| crystal | space group | system | theory | remark | result | measured |
|---|---|---|---|---|---|---|
| ScBi2TiO6 | R3 | -1.5% biaxial strain in the (0001) plane | GGA-PBE | doubtful | DOS within ~0.2 eV of EF 0.336 states/eV per atom | - |
| Sr2ZrSnO6 | P4/mbm | - | GGA-PBE | - | formation energy per atom -2.74 eV/atom | - |
| LuFe2B2C | I4/mmm | - | GGA-PBEsol | - | formation energy per atom -0.40 eV/atom | - |
| ordered Mg0.25Cd0.25Zn0.5S | P3m1 | - | PBEsol+D3(BJ) | doubtful: it includes the strain energy of another functional's geometry | formation energy per atom -0.93 eV/atom | - |
| Ag3Bi2SbS6 | P-3m1 | - | SevenNet-0 (machine-learned potential) | - | formation energy per atom -0.21 eV/atom | - |
| Ge5C7 | Cm | at 2 GPa | DFT-LDA | - | DOS within ~0.4 eV of EF 0.157 states/eV per atom | - |
| Sr2BiTaO6 | Pmm2 | - | GGA-PBEsol | without LO-TO splitting | top zone-centre optical mode 776 1/cm | - |
| MgZn5O6 | P3m1 | +3% biaxial strain in the (10-10) plane, other dimensions held | PET-OMAD-S (machine-learned potential) | - | ΔE vs. the undeformed cell 19.15 meV atom⁻¹; half-trace of the in-plane stress tensor (compression negative) 8.157 GPa | - |
| ordered Hf0.4Ti0.6N | Immm | - | GGA-PBEsol | - | calculated energy band gap 0.00 eV | - |
| Zn2GaSi | Fm-3m | at 4 GPa | r²SCAN | doubtful: the k-mesh, or the interpolation on it, may be too coarse | DOS within ~0.2 eV of EF 0.404 states/eV per atom; average electron speed at the Fermi level 11.61 10⁵ m/s | - |
| RuMnO4 | Pmmm | -3% biaxial strain in the (001) plane | GGA-PBEsol | - | calculated energy band gap 0.00 eV | - |
| KNi2In9 | P6/mmm | -2% biaxial strain in the (11-20) plane | PET-OMat-S (machine-learned potential) | - | volume 24.4 A^3/atom | unstrained KNi2In9 (P6/mmm): volume = 23.64 Å³/atom (293 K, diffraction) |